SevenNet-l3i5 (machine-learned potential) gives CuInSe2 (copper indium diselenide) (R-3m, #166) (remark: without LO-TO splitting) a highest phonon wavenumber at q = 0 (without LO–TO splitting) of 150 cm-1. Measurements on CuInSe2 (I-42d) find a highest zone-centre phonon of 212 cm⁻¹ (unpolarised far-infrared reflectivity).
r2SCAN meta-GGA predicts that ordered BeAg2Si0.5Ge0.5S4 (Amm2, #38) has a V/N of 19.4 Å3/atom.
HSE06 hybrid DFT predicts that Na2FeSnSe4 (I-4, #82) (remark: not the ground state) has a calculated E_g of 2.04 eV.
MS-PBEl gives Ca2ScSbO6 (Fm-3m) a V/N of 13.1 Å3/atom.
DFT-LDA predicts that TaFe3 (Pm-3m) has a total magnetic moment per atom of 0.64 μB per atom.
PET-OMat-S (machine-learned potential) gives Zr4TaN4 (I4/m, #87) a Hill shear modulus of 117.2 GPa, a Young's modulus (Voigt–Reuss–Hill average) of 298.2 GPa, an elastic modulus C11 of 399.8 GPa, an elastic modulus C12 of 151.3 GPa, an elastic modulus C13 of 116.9 GPa and an elastic modulus C33 of 391.8 GPa.
AM05 predicts that pyrite-type tin dioxide (+2.25% shear, axes [110] and [001]) has a calculated lowest direct band-gap energy E_dir of 0.797 eV. When unstrained SnO2 (P42/mnm) is measured, the band gap is 3.6 eV (bulk).
rev-vdW-DF2 predicts that AuPS2 (Pm, #6) has a V/N of 21.9 Å3/atom.
evGW0@PBEsol predicts that Ge2H12B2N2 (P21/c) has a calculated E_g of 6.42 eV.
rMGGAC gives Mg5Pd4Pt (P4/mmm) (remark: doubtful) an electronic DOS in a window of about ±0.2 eV centered on the Fermi energy of 0.268 states/eV per atom.
DFT (PBEsol) gives ordered PbCd3Se3.5S0.5 (Cm, #8) a formation energy of -0.48 eV per atom.
MACE-MPA-0 (machine-learned potential) gives NbV8Mo (C2/m, #12) a bulk modulus B of 185 GPa.
r²SCAN+rVV10 predicts that Ba2Sr4N3H3 (C2/m, #12) ((010) plane strained biaxially by +1%) (remark: doubtful) has a harmonic mean of the directional hole effective masses of 1.935 m_e.
HSE06 hybrid DFT gives Ni4S (I-42m) (on the lattice of Pd4S) a calculated E_g of 0.00 eV.
r2SCAN meta-GGA predicts that PdGe3P4 (I-42m, #121) has a formation energy of -0.12 eV per atom.
r2SCAN meta-GGA predicts that MgZn5O6 (C222, #21) has a V/N of 11.9 Å3/atom.
mBJ gives C10H14FeN4O12 (P-1, #2) (2 GPa) a calculated E_g of 1.28 eV.
PET-MAD-S 1.6 (machine-learned potential) predicts that BaAgCuSb2 (P4/nmm) has a Hill shear modulus of 27.91 GPa, a Young's modulus (Voigt–Reuss–Hill average) of 72.19 GPa, an elastic modulus C11 of 90.17 GPa, an elastic modulus C12 of 44.51 GPa, an elastic modulus C13 of 42.77 GPa and an elastic modulus C33 of 84.07 GPa.
GLLB-SC gives Th3P4-type hafnium(IV) nitride (-2.4% strain applied along the [111] axis) a m_e* of 0.46 m_e.
PET-MAD-S 1.6 (machine-learned potential) predicts that ScPd6Ge2 (P-62m, #189) (remark: without LO-TO splitting) has a highest phonon wavenumber at q = 0 (without LO–TO splitting) of 262 cm-1.
DFT (PBEsol) gives K2PdBr3Cl (Amm2) a median optical excitation energy of 7.513 eV.
DFT (PBEsol) gives Cs2NaTa3O9 (P-3m1, #164) a calculated E_g of 1.94 eV.
HSE06 hybrid DFT gives YTiVIr2 (I-4m2, #119) (remark: without LO-TO splitting) a highest phonon wavenumber at q = 0 (without LO–TO splitting) of 306 cm-1.
HSE06 hybrid DFT predicts that TiCr2Ag9 (P4/mmm) has an electronic DOS in a window of about ±0.4 eV centered on the Fermi energy of 0.298 states/eV per atom, a spin polarization near E_F of -8.51 % and a max. atomic spin moment m_s of 4.306 μ_B.
DFT-LDA gives gray arsenic (R-3m, #166) (+1% strain applied along the [1-100] axis) a V/N of 20.5 Å3/atom. Measurements on unstrained As (R-3m) find a volume of 21.30 Å³/atom (4 K, diffraction).
PET-OMAD-S (machine-learned potential) predicts that BAl6P6Sb (R3m, #160) has an elastic modulus C44 of 35.80 GPa, a Voigt-Reuss-Hill Poisson ratio ν_VRH of 0.300, a hardness (Vickers, empirical estimate) of 5.643 GPa, a polycrystalline longitudinal sound velocity of 6.805 km s⁻¹, a transverse sound velocity v_t of the polycrystalline aggregate of 3.638 km s⁻¹ and an elastic Debye temperature θ_D of 444.4 K.
HSE06 hybrid DFT predicts that In3S (Imm2, #44) (remark: doubtful: it relaxed to a cell whose proportions differ from the given one's by over 8%) has a calculated E_g of 0.00 eV.
DD-r²SCANH predicts that InGeO3 (P-31m, #162) has a calculated E_g of 3.62 eV.
GAM gives Y2FeC (Immm, #71) (ferromagnetic configuration) a calculated E_g of 0.00 eV.
r2SCAN meta-GGA gives V5TaSiC3 (P3m1, #156) an electronic DOS in a window of about ±0.2 eV centered on the Fermi energy of 0.609 states/eV per atom, a spin polarization near E_F of -4.12 % and a max. atomic spin moment m_s of 0.625 μ_B.
SG4 predicts that SnHg2STe2 (P3m1, #156) has an elastic modulus C33 of 43.63 GPa, an elastic modulus C44 of 13.80 GPa, a Voigt-Reuss-Hill Poisson ratio ν_VRH of 0.344, a polycrystalline longitudinal sound velocity of 2.636 km s⁻¹, a transverse sound velocity v_t of the polycrystalline aggregate of 1.286 km s⁻¹ and an elastic Debye temperature θ_D of 136.6 K.
r2SCAN meta-GGA gives CaAg2GeS4 (I-42m, #121) (-0.5% strain applied along the [001] axis) an energy difference ΔE with respect to the unstrained lattice of 0.116 meV/atom and an axial stress under uniaxial loading (tensile positive) of -0.276 GPa.